First-principles data

Task: estimate the DFT (r2SCAN) result for Sc6Bi3TeS2 in C2/m, monoclinic.
Answer: density of states within about 0.4 eV of the Fermi level 0.515 states/eV per atom, shear modulus (Hill average) 44.24 GPa, Young's modulus (Hill average) 110.6 GPa, energy of mixing from Sc2BiTe and Sc2BiS in the R-3m structure 23.48 meV/atom, Poisson's ratio (Hill average) 0.250 and longitudinal speed of sound in a polycrystal 4.542 km/s

Task: estimate the DFT-PBEsol result for As_Se (site 3 of 3) in Mg3Zn5S5Se3 in Pm, monoclinic (1 in 6) (remark: doubtful: the moment doesn't fit the electron count, so bands are partly filled on this k-mesh).
Answer: calculated widest gap near the Fermi level 1.185 eV and calculated gap between filled and empty levels 0.000 eV

Task: estimate the r2SCAN+D3(BJ) result for Sb_S (site 3 of 3) in Ag2SiS3 in P21/c, monoclinic (1 in 12) (remark: doubtful: it includes the strain energy of another functional's geometry).
Answer: substitution energy 2.2 eV

Task: estimate the r2SCAN+SOC result for Au_Rh (site 1 of 2) in NbRh in Pmma, orthorhombic (1 in 12).
Answer: substitution energy 0.5 eV

Task: estimate the BLYP result for the (111) surface of Tl2ReCl6 in Fm-3m (16.9 Å film) (remark: not the ground state; doubtful: it includes the strain energy of another functional's geometry).
Answer: surface energy 0.0 J/m²

Q: What does DFT (r2SCAN) give for neutral Ru_Pt in RuPtAgAl in F-43m, cubic (32-atom cell)?
A: The mean outward shift of the defect site's first shell of neighbours is -0.004 Å and the largest shift of a host atom is 0.024 Å.

Task: estimate the DFT (r2SCAN) result for Ag_Ni in Ni2AuSn4 in R-3m, rhombohedral (1 in 8).
Answer: density of states within about 0.4 eV of the Fermi level 0.369 states/eV per atom

Q: What does N12 give for a neutral P vacancy (site 2 of 2) in Cd2P2O7 in P-1 (44-atom cell)?
A: The net spin moment of the cell is 2.999 μB and the largest spin moment on one atom is 0.854 μB.

Q: What does DFT (r2SCAN) give for neutral V_Sc in ScPt4Al3 in R-3m, rhombohedral (32-atom cell)?
A: The mean outward shift of the defect site's first shell of neighbours is -0.049 Å and the largest shift of a host atom is 0.158 Å.

Q: What does DFT-PBEsol give for neutral Sb_Hf in HfZrCSb in P63mc, hexagonal (32-atom cell)?
A: The density of states within about 0.4 eV of the Fermi level is 0.459 states/eV per atom.

Q: What does TM give for Ru_Co in Mn2CoAl in F-43m, cubic (1 in 8) (remark: doubtful: the moment doesn't fit the electron count, so bands are partly filled on this k-mesh)?
A: The net spin moment of the cell is 59.47 μB and the largest spin moment on one atom is 3.341 μB.

Task: estimate the MS0 result for CuCN2 in Cmcm, orthorhombic.
Answer: calculated band gap 0.0 eV

Task: estimate the HISS+SOC result for the (010) surface plane of MgTe in Pmmn, orthorhombic (21.0 Å film).
Answer: calculated smallest direct gap 3.367 eV
Experiment gives bulk MgTe (F-43m) a band gap of 3.6 eV.

Task: estimate the optPBE-vdW result for PdNi7 in Fm-3m, cubic (remark: doubtful: the average over energy may be far from the value at the Fermi level itself, and can even change the other way).
Answer: spin polarisation near the Fermi level -61.49 %

Task: estimate the hybrid DFT (HSE06) result for neutral Vac_V in Hf2Ti2VN5 in R-3m, rhombohedral (40-atom cell).
Answer: density of states within about 0.4 eV of the Fermi level 0.303 states/eV per atom

Task: estimate the rev-vdW-DF2 result for As4S3Te3 in Cm, monoclinic.
Answer: mean electron effective mass 0.16 electron masses

Q: What does hybrid DFT (HSE06) give for In substituting for P in Mg2PN3 in Cmc21 (1 in 8) (remark: doubtful: it includes the strain energy of another functional's geometry)?
A: The substitution energy is 8.3 eV.

Q: What does vdW-DF2 give for the (100) surface of Au3SnSb2 in I4/mmm (6.0 Å film) (remark: doubtful: it includes the strain energy of another functional's geometry)?
A: The surface energy is 0.4 J/m².

Task: estimate the MVS result for RbHS in R3m, rhombohedral.
Answer: calculated widest gap near the Fermi level 4.199 eV and calculated gap between filled and empty levels 4.199 eV

Q: What does DFT-PBEsol give for Sb_Ge (12-fold site) in V10Ge7 in P-31m, trigonal (1 in 14)?
A: The density of states within about 0.4 eV of the Fermi level is 0.825 states/eV per atom.

Q: What does DFT (r2SCAN) give for the (11-20) surface plane of Pt2Ga2Al in P-3m1, trigonal (12.7 Å film)?
A: The density of states within about 0.2 eV of the Fermi level is 0.286 states/eV per atom.

Task: estimate the PET-OMat-S (machine-learned potential) result for Y3In3Se5S in Cm, monoclinic.
Answer: bulk modulus 33 GPa

Task: estimate the vdW-DF2 result for Mo2Re2S5Se3 in Pm, monoclinic.
Answer: density of states within about 0.4 eV of the Fermi level 0.428 states/eV per atom

Task: estimate the WC result for SrLaZn2Si2 in P-3m1, trigonal.
Answer: elastic constant C33 93.91 GPa, elastic constant C44 47.20 GPa, Poisson's ratio (Hill average) 0.201, longitudinal speed of sound in a polycrystal 5.173 km/s, transverse speed of sound in a polycrystal 3.164 km/s and elastic Debye temperature 367.9 K

Task: estimate the N12 result for ZrAuGa in Pnma (remark: doubtful: it includes the strain energy of another functional's geometry).
Answer: formation energy -0.7 eV per atom

Q: What does WC give for the (110) surface plane of TiVC in I-42d, tetragonal (7.3 Å film) (remark: doubtful: it includes the strain energy of another functional's geometry)?
A: The surface energy is 3.4 J/m².

Task: estimate the r2SCAN+SOC result for the (10-10) surface plane of Zn6S5Se in P31m, trigonal (5.7 Å film).
Answer: electron affinity 3.3 eV

Task: estimate the hybrid DFT (HSE06) result for Rb2Cd2OSeS in P-1, triclinic.
Answer: formation energy -1.1 eV per atom

Q: What does DFT (r2SCAN) give for the (110) surface plane of YSc2In2N5 in I4/mmm, tetragonal (9.3 Å film)?
A: The mean distance to the nearest neighbour is 2.249 Å, the distance between the film's outermost nuclei is 7.321 Å and the shortest distance between two atoms is 2.158 Å.

Task: estimate the DFT (LDA) result for Bi2SSe2 in R3m, rhombohedral.
Answer: mean electron effective mass 0.17 electron masses

Task: estimate the r2SCAN0 result for CaSnBr4 in C2/m.
Answer: calculated widest gap near the Fermi level 4.207 eV and calculated gap between filled and empty levels 4.207 eV

Task: estimate the DFT (r2SCAN) result for YCoGe in P4/nmm.
Answer: density of states within about 0.4 eV of the Fermi level 0.790 states/eV per atom